DFT results

Ti4AlC2Se [P-6m2] was studied in SevenNet-l3i5 (machine-learned potential), where its mean atomic volume equals 13.9 Å3/atom.

tetragonal LuTiGe (lutetium titanium germanide) [P4/nmm] was studied in DFT-PBEsol, where its mean atomic volume equals 19.3 Å3/atom.

Within DFT-PBEsol, rhombohedral Sn2Si7C [R3m] ((0001) plane strained biaxially by -0.75%) is found to have a mean atomic volume of 20.2 Å3/atom.

orthorhombic Cs2Cu2Cl2IBr [Amm2] was studied in DFT-PBEsol, where its mean atomic volume equals 30.5 Å3/atom.

Ag3Al5 [P2/m] was studied in rev-vdW-DF2, where its mean atomic volume equals 16.7 Å3/atom.

orthorhombic intermetallic HfRh2Ga [Immm] was studied in PET-MAD-S 1.6 (machine-learned potential), where its mean atomic volume equals 15.4 Å3/atom.

Sc2TeSe [P63/mmc] was studied in PET-OMat-S (machine-learned potential), where its mean atomic volume equals 22.8 Å3/atom.

Within DFT (LDA), zircon-type YAsO4 is found to have a mean atomic volume of 12.8 Å3/atom. In the lab, YAsO4 (I41/amd) shows a volume of 12.40 Å³/atom (diffraction).

Within r2SCAN+rVV10, HfTaNi4Si4 [Cmmm] is found to have a mean atomic volume of 12.9 Å3/atom.

Within DFT-HSE06, monoclinic Li2YBiTe4 (lithium yttrium bismuth telluride) [P2/m] is found to have a mean atomic volume of 29.0 Å3/atom.

trigonal Li2PbF6 (lithium lead fluoride) [P-31m] was studied in DFT (LDA), where its mean atomic volume equals 10.8 Å3/atom.

Within DFT-PBEsol, B2 YAl is found to have a mean atomic volume of 22.6 Å3/atom.